GaAlBaTe4 (space group #111) by PBEsol+D3(BJ) -> calculated band gap 0.61 eV
Li2HfI6 (space group R-3) by TASK -> me* 1.84 m₀
Al4NP2As (space group #115) by GGA-PBEsol -> calculated direct gap Eg,dir 0.907 eV
AlB4N5 (space group #119), +2% strain applied along the [110] axis by r²SCANh -> calculated direct gap Eg,dir 4.929 eV
lead(IV) oxide (space group #12), +2% strain applied along the [010] axis by r²SCAN (remark: without LO-TO splitting) -> ω_max(Γ) 635 1/cm; vs measured: unstrained PbO2 (P42/mnm): highest zone-centre phonon = 653 cm⁻¹ (Raman)
BeCaBaSb2 (space group #36), external pressure of 1 GPa by HSE -> atomic volume 29.2 Å³ per atom
Cu2InYO4 (space group #164), m/n superlattice, m = 1, n = 1 by GGA-PBEsol -> highest zone-center phonon frequency of the computed cell 725.1 1/cm, G_Hill 34.31 GPa, VRH-averaged elastic modulus E 94.63 GPa, Hill-averaged Poisson ratio 0.379, vL (polycrystal) 5.549 km s⁻¹, aggregate shear-wave velocity VS 2.450 km s⁻¹
Mg3HfTi2N6 (space group C2/m) by GGA-PBEsol -> atomic volume 10.2 Å³ per atom
PdTiBa2O6 (space group #225) by BEEF-vdW -> G_Hill 85.80 GPa, VRH-averaged elastic modulus E 214.3 GPa, stiffness matrix element C11 245.0 GPa, stiffness matrix element C12 90.79 GPa, stiffness matrix element C44 92.13 GPa
Sc2TeSe3 (space group #1), biaxially strained by -4.5% in the (010) plane, cell otherwise fixed by r²SCAN -> average nearest-neighbor distance 2.572 angstrom, shortest Se nearest-neighbour distance 2.365 angstrom, maximum first-shell bond length around selenium 2.735 angstrom
InB3Sb4 (space group #8) by GGA-PBEsol (remark: without LO-TO splitting) -> ω_max(Γ) 571 1/cm
Rb2AgIrCl6 (space group P-3m1) by r²SCAN -> wavenumber of the lowest-lying optical phonon at the Brillouin zone centre (negative if imaginary) 48.26 1/cm